Calculated properties

zinc-blende GaP in F-43m, (110) surface, 7.8 Å film / WC / E_vac − E_CBM 4.09 eV [experiment: electron affinity 3.74 eV ((110) face, photoemission ionisation energy less the band gap)]
rocksalt lithium chloride in Fm3̄m, (110)-oriented surface, 8.9 Å thin film / LAK / E_vac − E_CBM 1.38 eV
WMoSe2STe, sheet / DFT-PBEsol (remark: doubtful) / E_vac − E_CBM 4.13 eV
GeSn in Imm2, (010)-oriented surface, 7.2 Å slab, dangling bonds saturated with H / DFT (LDA) / E_vac − E_CBM 3.95 eV